Computed values

LiCu$_3$TiS$_4$ (lithium copper titanium sulfide) (space group P$\bar{4}$3m) was studied in PBE, where its length of lattice vector a equals 5.514 Å. As measured, it has a = 5.506 Å (single crystal, 293 K, single-crystal X-ray diffraction).
Within HSE06, Nowotny–Juza LiCdP is found to have a length of lattice vector a of 6.089 Å. As measured, it has a = 6.087 Å (MgAgAs type).
Heusler Pd2TiSn (space group Fm-3m) was studied in LDA, where its length of lattice vector a equals 6.321 Å. Experiment gives it a = 6.335 Å (cubic MnCu2Al-type full Heusler, 300 K, powder XRD).
Within MS2, 1T-GeI$_2$ is found to have a length of lattice vector a of 4.232 Å and a unit-cell parameter c of 7.222 Å. Experimentally, it has a = 4.249, c = 6.833 Å (hexagonal, single crystal).